- TlInS2-III [P63/mmc]: HSE06 calculated band gap 0.97 eV [experiment: TlInS2 (layered, C2/c): band gap 2.28 eV (fundamental absorption edge)]
- Cs2Se [Cmce]: an optimally tuned hybrid with spin-orbit coupling calculated band gap 2.93 eV
- RbBr7 [R-3m]: HSE06 calculated band gap 2.17 eV
- RbZn4GaAs4 [I-4m2]: HSE06 calculated band gap 0.48 eV
- BiOBr [R-3m], nonmagnetic calculation: PBE calculated band gap 2.47 eV [experiment: BiOBr (P4/nmm): optical gap 2.84 eV (Tauc plot)]
- RbNa2BP2 [I4/mmm]: HSE06 calculated band gap 2.60 eV
- BaAl2Se4 [I422]: DD-r2SCANH with spin-orbit coupling calculated band gap 4.76 eV
- CsK2AuO2 [Pnma]: DD-r2SCANH with spin-orbit coupling calculated band gap 4.57 eV
- LiSrPdH3 [P6_3/mmc]: HSE06 calculated band gap 1.97 eV
- Li2InAlS4 [Pc]: r2SCAN calculated band gap 3.46 eV
- Zr2CoSb2 [Pn-3m]: r2SCAN calculated band gap 0.00 eV
- RbBiCo2O5 [Cmc21]: r2SCAN+rVV10 calculated band gap 0.78 eV
- Rb2Na9LiO6 [Pm]: r2SCAN calculated band gap 2.33 eV
- GdPt2Cd5 [Immm]: r2SCAN calculated band gap 0.00 eV
- SrMg2Br6 [C2/m]: HSE06+D3 calculated band gap 5.39 eV
- AlBO2F2 [Pnma]: PBE0 calculated band gap 9.35 eV
- KSnI3 [Cmcm]: r2SCAN calculated band gap 2.04 eV
- Rb3Mn2Cl7 [I4/mmm]: PBE calculated band gap 2.54 eV
- SrSeO3 [P2_13]: HSE06 calculated band gap 6.14 eV
- Ir2TeI4 [P-1]: HSE06 calculated band gap 1.89 eV
- CaThPt2Sb2 [P-4m2]: HSE06 calculated band gap 0.47 eV
- BaCu2SnSe4 [Ama2]: HSE06 calculated band gap 1.54 eV [experiment: band gap 1.8 eV]
- LiGaH4 [Cc], nonmagnetic calculation: r2SCAN calculated band gap 5.80 eV
- K3AsS4 [I-43m]: HSE06 calculated band gap 3.24 eV
- Cs2MgBr4 [P21/m]: HSE06 calculated band gap 5.41 eV
- EuRe2Si2 [I4/mmm]: r2SCAN calculated band gap 0.00 eV
- LiHo(CN2)2 [C2/c]: r2SCAN+rVV10 (remark: 4f levels left out) calculated band gap 4.11 eV
- HgF2 [Fm-3m]: QSGW calculated band gap 5.78 eV
- KAlH4 [F-43m]: HSE06 calculated band gap 5.69 eV
- GdOsB2 [Pnma]: PBE calculated band gap 0.00 eV
- Hf2W3Fe [P6_3/mmc]: r2SCAN calculated band gap 0.00 eV
- Cs4Al6O11 [C2/m]: r2SCAN calculated band gap 3.32 eV